rutile TiO2 (P42/mnm), -1% uniaxial strain along [100] / PBEsol (remark: without LO-TO splitting) / ω_max(Γ): 797 cm⁻¹ [experimental value: unstrained TiO2 (rutile, P42/mnm): highest zone-centre phonon 24.78 THz (B2g mode, Raman scattering)]
indium telluride InTe (P63/mmc, No. 194), on the lattice of InSe / LDA (remark: without LO-TO splitting) / ω_max(Γ): 257 cm⁻¹
L10 PtZn, -2% biaxial strain in the (001) plane / PBE (remark: without LO-TO splitting) / ω_max(Γ): 197 cm⁻¹
cadmium zinc telluride CdZnTe2 (P3m1, No. 156) / PET-OMAD-S+D3(BJ) (machine-learned potential) (remark: without LO-TO splitting) / ω_max(Γ): 189 cm⁻¹
WSTe (P-3m1), -2.25% biaxial strain in the (0001) plane / LDA (remark: without LO-TO splitting) / ω_max(Γ): 414 cm⁻¹
Ge3Si (P-6m2, No. 187), +1.5% uniaxial strain along [0001] / Tersoff (force field) (remark: without LO-TO splitting) / ω_max(Γ): 425 cm⁻¹
B2 RuAl / LDA (remark: without LO-TO splitting) / ω_max(Γ): 326 cm⁻¹
indium gallium aluminum nitride InGaAl2N4 (P3m1, No. 156) / PBEsol (remark: without LO-TO splitting) / ω_max(Γ): 799 cm⁻¹
InSbSe2Te (R3m, No. 160) / PBE+D3(BJ) (remark: without LO-TO splitting) / ω_max(Γ): 186 cm⁻¹
Hg3Sn (C2/m) / PET-OMAD-S (machine-learned potential) (remark: without LO-TO splitting) / ω_max(Γ): 128 cm⁻¹
titanium molybdenum sulfide TiMoS4 (P-6m2, No. 187) / GFN1-xTB (tight binding) (remark: doubtful: it relaxed to a cell whose proportions differ from the given one's by over 8%; without LO-TO splitting) / ω_max(Γ): 394 cm⁻¹
manganese titanium zirconium oxide MnTi2ZrO6 (R3, No. 146) / PET-OMat-S (machine-learned potential) (remark: without LO-TO splitting) / ω_max(Γ): 518 cm⁻¹
nickel arsenide NiAs2 (C2/c, No. 15), +3% uniaxial strain along [001] / PET-OMAD-S (machine-learned potential) (remark: without LO-TO splitting) / ω_max(Γ): 297 cm⁻¹
K2Sn2PSb (P3m1, No. 156) / PET-MAD-S 1.6 (machine-learned potential) (remark: without LO-TO splitting) / ω_max(Γ): 271 cm⁻¹
SnSi2Ge3 (Imm2), +2.4% biaxial strain in the (001) plane, other dimensions held / GFN1-xTB (tight binding) (remark: without LO-TO splitting) / ω_max(Γ): 319 cm⁻¹
2H-SnS2, +1% biaxial strain in the (0001) plane / PBE+D3(BJ) (remark: without LO-TO splitting) / ω_max(Γ): 323 cm⁻¹ [experimental value: unstrained SnS2 (P-3m1): highest zone-centre phonon 339 cm⁻¹ (single crystal, room-temperature far-infrared reflectivity)]
WMoS2Se2, 2D form, +0.8% biaxial strain in its plane / PET-OMAD-S (machine-learned potential) (remark: without LO-TO splitting) / ω_max(Γ): 426 cm⁻¹
lead zinc telluride PbZnTe2 (P3m1, No. 156) / LDA (remark: without LO-TO splitting) / ω_max(Γ): 196 cm⁻¹
α-Ti (P63/mmc), -1% biaxial strain in the (0001) plane / GFN1-xTB (tight binding) (remark: without LO-TO splitting) / ω_max(Γ): 303 cm⁻¹
In2AlN3 (P-3m1), at 8 GPa / PBE (remark: without LO-TO splitting) / ω_max(Γ): 618 cm⁻¹
HgCd2SeTe2 (Imm2, No. 44) / Stillinger-Weber (force field) (remark: without LO-TO splitting) / ω_max(Γ): 228 cm⁻¹
indium aluminum oxide InAlO3 (P63/mmc, No. 194), +2% biaxial strain in the (10-10) plane, other dimensions held / r2SCAN (remark: without LO-TO splitting) / ω_max(Γ): 728 cm⁻¹
chalcopyrite CdGeAs2 (I-42d), -0.75% biaxial strain in the (001) plane / r2SCAN (remark: doubtful: differences from other cells or methods may come from unequal k-meshes, smearings or other settings; without LO-TO splitting) / ω_max(Γ): 264 cm⁻¹ [experimental value: unstrained CdGeAs2 (I-42d): highest zone-centre phonon 273.7 cm⁻¹ (room-temperature micro-Raman)]
K2CdSiSe4 (I-4, No. 82), +1.5% uniaxial strain along [110] / PBE (remark: without LO-TO splitting) / ω_max(Γ): 394 cm⁻¹